HfInMoN [P-3m1] by PBEsol -> volume 15 Å³ per atom
AsO5V [P4/nmm] by PBEsol+U+D3(BJ)-ATM -> bulk modulus 64 GPa
O3PbSr [C2/m] by HSE06 -> volume 16 Å³ per atom [measured: O3PbSr (Pnma): volume = 14.54 Å³/atom (diffraction)]
BaBi2O6Zr [R-3], at 4.5 gigapascals by LDA -> volume 16 Å³ per atom
CaGa2GePd [I4mm] by r²SCAN -> computed band gap 0.0 eV
MgCu4Zn2Ga [P4/mmm] by HSE06 -> volume 14 Å³ per atom
HfRh9V2 [P-3m1] by HSE06 -> computed band gap 0.0 eV
NbS2Se2Sn [P-6m2] by TASK -> computed band gap 0.0 eV
CaO6Ta2 [Imm2] by HSE06 -> computed smallest direct gap 4.124 eV
ordered Sn0.8Ge0.2Se [R-3m] by PBEsol -> computed band gap 0.0 eV
In3Ni3Rh3ScY2 [Imm2] by PBEsol -> density of states within about 0.4 eV of the Fermi level 0.656 states/eV per atom, shear modulus (Hill average) 27.90 GPa, Young's modulus (Hill average) 78.24 GPa, highest zone-centre vibration of the computed cell 235.8 cm⁻¹, energy of mixing from ScRhNiIn and YRhNiIn in the F-43m structure 0.930 meV/atom, Poisson's ratio (Hill average) 0.402
Ge2S3Te [Pm], on the lattice of Hf2S3Te by HSE06+D3(BJ) -> computed band gap 0.0 eV
AgGaS2 [R3m] by PBEsol -> energy relative to the P3m1 structure 37.57 meV/atom
CdO6Sn2Sr [R3] by MACE-MPA-0 (machine-learned potential) -> volume 14 Å³ per atom
BaMgPd2 [R-3m] by MACE-MPA-0 (machine-learned potential) -> shear modulus (Hill average) 20.15 GPa, Young's modulus (Hill average) 52.02 GPa, elastic constant C11 78.07 GPa, elastic constant C12 32.48 GPa, elastic constant C13 23.20 GPa, elastic constant C33 63.03 GPa
HfMoTaW [P4mm] by SCAN+rVV10 -> formation energy 0.0 eV per atom